With GGA-PBE, we obtain for ScMn$_5$Sn$_2$C$_2$ (space group I4/mmm) (biaxial ε$_∥$ = +1.5%, (110) plane) a magnetization M of 1.5 Bohr magnetons per atom.
Calculations on YFeO$_3$ (space group R$\bar{3}$c) (lattice parameters set to YCoO$_3$ values) with DFT-LDA yield a ⟨d$_{NN}$⟩ of 1.942 Å and an avg. NN distance at the Fe site (6 neighbors) of 1.881 Å.
With GGA-PBE, we obtain for a sheet of ZnSiS$_3$ an electronic DOS g(E$_F$) of 0.228 states/eV per atom.
Calculations on Zr3N4 (space group Fd-3m) with GGA-PBE yield a calculated E$_g$ (direct) of 0.786 eV. As measured, Zr3N4 (cubic Th3P4 type, I-43d) has a band gap of 1.6 eV (direct; spectroscopy combined with theory, soft X-ray spectroscopy).
With GGA-PBEsol, we obtain for Sn2GeSiO8 (space group P2/m) a minimum first-shell distance around O of 1.755 Å and a longest center-to-vertex distance in the O coordination polyhedron of 2.279 Å.
With PBE+rVV10L, we obtain for Cd$_2$WMoO$_8$ (space group P2) (-2.4% axial strain in the [001] direction) (remark: doubtful) a hole conductivity effective mass (directional harmonic mean) of 1.105 mₑ.
With GGA-PBE, we obtain for ZrVN$_2$ (space group P$\bar{6}$m2) a density of electronic states g(E) within roughly 0.2 eV on either side of the Fermi level of 0.516 states/eV per atom, an isotropic shear modulus μ (Hill approximation) of 131.0 GPa, a modulus of elasticity (Hill average) of 337.4 GPa, a C$_{11}$ of 443.9 GPa, a C$_{12}$ of 173.6 GPa and a C$_{13}$ of 147.7 GPa.
Calculations on TaMoSe$_3$Te (space group P3m1) with MS2 (remark: doubtful: it includes the strain energy of another functional's geometry) yield an E$_{form}$ of -0.6 eV/atom.
With HSE06 hybrid DFT, we obtain for 2H-SnS2 (space group P-3m1) a calculated E$_g$ (direct) of 2.675 eV. Experimentally, SnS2 (P-3m1) has a smallest direct gap of 2.88 eV (optical measurement).
Calculations on K2NaAlF6 (space group Fm-3m) (+2% biaxial strain in the (111) plane, other dimensions held) with PET-MAD-S 1.6 (machine-learned potential) yield an energy relative to the unstrained structure of 3.844 meV atom⁻¹ and a mean in-plane normal stress in the tension-positive convention of 2.231 GPa.
Calculations on ordered InP$_{0.2}$As$_{0.8}$ (space group I$\bar{4}$) (-3% strain along the [100] axis, no transverse cell relaxation) with SCAN yield a calculated E$_{gap}$ of 0.3 eV.
With DFT-LDA, we obtain for InGaO3 (space group R32) a V/N of 11 Å^3/atom. In the lab, InGaO3 (P63/mmc) shows a volume of 11.42 Å³/atom (diffraction).